Computed values

Within BEEF-vdW, BaIrGa2 [P63/mmc] is found to have a computed bandgap of 0.00 eV.

Within hybrid DFT (HSE06), Sr₂Pd₃CuBi₄ [No. 115] (under uniaxial strain of -0.8% in the [100] direction) is found to have a computed bandgap of 0.00 eV.

NbVBr₆ [No. 225] was studied in vdW-DF, where its total magnetic moment per atom equals 0.25 μB per atom.

Within DFT (r2SCAN), K₂SnSeTe [No. 11] (under uniaxial strain of +2.25% in the [010] direction) is found to have a strain energy of 2.002 meV atom⁻¹ and an axial stress under uniaxial loading (tensile positive) of 0.731 GPa.

Within DFT-PBEsol, ScZr5N6 [C2/m] (at 4 GPa) is found to have a volume per atom of 11.5 Å³ per atom.

Within r2SCAN-L, MgS [P63mc] (started as P63mc) is found to have a volume per atom of 22.3 Å³ per atom. In the lab, MgS (Fm-3m) shows a volume of 17.61 Å³/atom (diffraction).

Within MACE-MPA-0 (machine-learned potential), Hf5Mn4Cu [P4/mmm] is found to have a volume per atom of 16.2 Å³ per atom.

Rh₅GaP [No. 123] was studied in DFT-PBEsol, where its elastic stiffness coefficient c33 equals 345.4 GPa, its elastic stiffness coefficient c44 equals 99.53 GPa, its ν_VRH equals 0.333, its polycrystalline longitudinal elastic wave velocity vl equals 5.895 km s⁻¹, its polycrystalline transverse sound velocity equals 2.953 km s⁻¹ and its Debye temperature derived from elastic moduli equals 411.7 K.